## (010) RbSbBrF3 surface (#2), outermost layer F, subsurface Sb, from the bulk band edges
HSE06 results
E_vac − E_CBM: 1.79 eV

## (001) RbPrTe4 surface (#125), outermost layer a half-occupied layer of Rb, subsurface 2 Te, from the bulk band edges
r²SCAN+rVV10 results
remark: The ionisation energy lies outside the usual range, so it may be wrong; 4f levels left out
E_vac − E_CBM: 1.11 eV

## La2Fe2S5 (Cmc21), (100) surface, ending in La2Fe2S5 over La2Fe2S5
r2SCAN results
average surface stress (f_xx + f_yy)/2 (positive in tension): 0.0 N/m

## YNi2 (Fd-3m), (311) surface, ending in Ni over Y
r2SCAN results
WF: 3.59 eV

## InGeS3 (#12)
r²SCAN+rVV10 results
geometric thickness of one layer (without vdW radii): 8.62 Å
interlayer spacing in the crystal: 10.10 Å
closest interlayer contact distance: 3.50 Å

## ordered Cd0.8Zn0.2Se (#160), F-for-Se substitution (FSe), site 3a at 0 0 0.65
r²SCAN+rVV10 with HSE06 band edges results
remark: further charges may be stable
ε(1+/1-) − E_v: 1.47 eV
E_c − ε(1+/1-): 0.10 eV

## Ba6Sc2Al4O15 (#13), F-for-O substitution (FO), site 4g at 0.32 0.18 0.69, in the growth that favours it most
r²SCAN with HSE06 band edges results
remark: further charges may be stable
ΔH_f (E_F = E_VBM + E_g/2): -0.83 eV

## diamond-cubic C (#227), He hopping between interstitial positions, net charge 0
r2SCAN results
3D migration barrier: 2.25 eV

## ordered MgSe0.2S0.8 (#139), N-for-Se substitution (NSe)
r²SCAN with HSE06 band edges results
remark: further charges may be stable
unpaired electron count at charge 0: 1
unpaired electron count at charge -1: 0.00

## corundum-type Mg4Ta2O9, interstitial Mg (Mg_i), in the growth that favours it most
r²SCAN with HSE06 band edges results
remark: further charges may be stable
formation energy E_f of the defect with charge +2 for a Fermi level at the top of the valence band: -6.61 eV
formation energy E_f of the defect with charge +1 for a Fermi level at the top of the valence band: -1.61 eV
formation energy E_f of the defect with charge 0 for a Fermi level at the top of the valence band: 3.62 eV

## D03 FeCo3, neutral vacant Co site (VCo), site 8c at 0.25 0.25 0.25, Co-rich
r2SCAN results
defect formation enthalpy ΔH_f: 1.56 eV

## (101) Rh2O3(II)-type Fe2O3 surface, outermost layer O, subsurface Fe, from the bulk band edges
HSE06 results
ionisation energy: 7.17 eV
observed: Fe2O3 (hematite (alpha, corundum type), R-3c): ionisation energy = 6.6 eV (film, photoelectron spectroscopy)